We ran r²SCAN+rVV10 on intermetallic V6Mo (R-3, #148) ((0001) in-plane biaxial strain of +3%) and found that its density of states within about 0.2 eV of the Fermi level is 1.391 states/eV per atom, its energy relative to the unstrained cell is 11.74 meV/atom and its mean in-plane stress, positive in tension is 4.159 GPa. We ran HSEsol on intermetallic ScMgLa2 (Pmm2, #25) and found that its density of states within about 0.2 eV of the Fermi level is 1.103 states/eV per atom and its mean Fermi velocity is 2.622 10⁵ m/s. We ran DFT-HSE06 on CrC (Fm-3m) and found that its density of states within about 0.2 eV of the Fermi level is 0.153 states/eV per atom, its spin polarisation near the Fermi level is 62.15 % and its largest spin moment on one atom is 2.317 μB. We ran DFT-HSE06 on YTi2 (R-3m) and found that its density of states within about 0.2 eV of the Fermi level is 0.866 states/eV per atom and its mean Fermi velocity is 2.809 10⁵ m/s. When intermetallic Sr2RuGa (R3m, #160) is calculated with HSEsol, the density of states within about 0.2 eV of the Fermi level is 0.599 states/eV per atom and the mean Fermi velocity is 4.979 10⁵ m/s. When intermetallic NiZn2Al6 (P-62m, #189) is calculated with OFR2, the density of states within about 0.2 eV of the Fermi level is 0.294 states/eV per atom. When intermetallic Rh2NiCu4 (I4/mmm, #139) is calculated with r²SCAN+rVV10, the density of states within about 0.2 eV of the Fermi level is 0.944 states/eV per atom, the spin polarisation near the Fermi level is -35.82 % and the largest spin moment on one atom is 0.692 μB. We ran DFT-HSE06 on intermetallic Sc2HfIr2 (P-3m1, #164) and found that its density of states within about 0.2 eV of the Fermi level is 0.493 states/eV per atom. When intermetallic WTiPd4 (P4/mmm, #123) is calculated with DFT (LDA), the density of states within about 0.2 eV of the Fermi level is 0.829 states/eV per atom. When intermetallic Ta2Ni (Fmmm, #69) is calculated with DFT-HSE06, the density of states within about 0.2 eV of the Fermi level is 0.701 states/eV per atom and the mean Fermi velocity is 4.761 10⁵ m/s. We ran WC on ErFe2Si2 (erbium iron silicide) (I4/mmm, #139) ((001) in-plane biaxial strain of -1%) (remark: doubtful) and found that its density of states within about 0.2 eV of the Fermi level is 4.124 states/eV per atom. We ran r²SCAN+SOC on intermetallic Zr3Pt2LiZn3 (P-62m, #189) (same cell size and shape as Zr3Pt2PdZn3) and found that its density of states within about 0.2 eV of the Fermi level is 0.528 states/eV per atom. When L10 FePt (P4/mmm) (+3% uniaxial strain along [100]) is calculated with HSE12s, the density of states within about 0.2 eV of the Fermi level is 0.314 states/eV per atom, the spin polarisation near the Fermi level is -43.66 %, the largest spin moment on one atom is 3.632 μB and the uniaxial stress, positive in tension is 4.215 GPa. In experiments on FePt (P4/mmm), the ordered moment is 2.8 μB (for Fe, by neutron diffraction, on a bulk sample). When epsilon-Ti2N (P4_2/mnm, #136) (-3% biaxial (110) strain at constant perpendicular cell length) is calculated with DFT-HSE06, the density of states within about 0.2 eV of the Fermi level is 0.321 states/eV per atom, the energy relative to the unstrained cell is 42.94 meV/atom and the mean in-plane stress, positive in tension is -20.57 GPa. We ran DFT-PBEsol on WCu2Al (P4/mmm) and found that its density of states within about 0.2 eV of the Fermi level is 0.256 states/eV per atom, its mean Fermi velocity is 6.805 10⁵ m/s, its shear modulus (Hill average) is 86.65 GPa, its Young's modulus (Hill average) is 225.5 GPa, its elastic constant C11 is 314.8 GPa and its elastic constant C12 is 125.3 GPa. When Ge9C (R3m, #160) is calculated with DFT (LDA), the density of states within about 0.2 eV of the Fermi level is 0.074 states/eV per atom. When SrAuSb (strontium gold antimonide) (P-6m2, #187) (uniaxial strain ∥ [11-20]: +1.6%) is calculated with DFT (LDA), the density of states within about 0.2 eV of the Fermi level is 0.176 states/eV per atom. When intermetallic MgTi2Ir (Fm-3m, #225) is calculated with DFT-r2SCAN, the density of states within about 0.2 eV of the Fermi level is 0.911 states/eV per atom, the mean Fermi velocity is 2.251 10⁵ m/s, the Drude plasma energy (mean over directions) is 3.048 eV and the resistivity times mean free path, ρλ (mean over directions) is 14.20 10⁻¹⁶ Ω m². We ran r²SCAN+SOC on HfSSe (C2/m, #12) (same cell size and shape as PtSSe) and found that its density of states within about 0.2 eV of the Fermi level is 0.025 states/eV per atom. We ran DFT (LDA) on Au5Ag (P-62m) and found that its density of states within about 0.2 eV of the Fermi level is 0.287 states/eV per atom. We ran DFT-HSE06 on MoAs2 (molybdenum arsenide) (C2/m, #12) (sheared by +2.25% between the [001] and [010] axes) and found that its density of states within about 0.2 eV of the Fermi level is 0.166 states/eV per atom, its energy relative to the unstrained cell is 1.847 meV/atom and its shear stress is 1.576 GPa. When Ce2BiO2 (cerium bismuth oxide) (I4/mmm, #139) is calculated with DFT-r2SCAN, the density of states within about 0.2 eV of the Fermi level is 1.171 states/eV per atom, the spin polarisation near the Fermi level is 78.36 % and the largest spin moment on one atom is 0.745 μB. We ran DFT-PBEsol on intermetallic ScRh2Cu (P4/mmm, #123) and found that its density of states within about 0.2 eV of the Fermi level is 1.210 states/eV per atom, its mean Fermi velocity is 2.861 10⁵ m/s, its shear modulus (Hill average) is 71.50 GPa, its Young's modulus (Hill average) is 189.6 GPa, its elastic constant C11 is 251.1 GPa and its elastic constant C12 is 143.6 GPa. We ran optB86b-vdW on intermetallic Pd5Mn (Cmmm, #65) and found that its density of states within about 0.2 eV of the Fermi level is 1.145 states/eV per atom, its spin polarisation near the Fermi level is 11.18 % and its largest spin moment on one atom is 3.857 μB.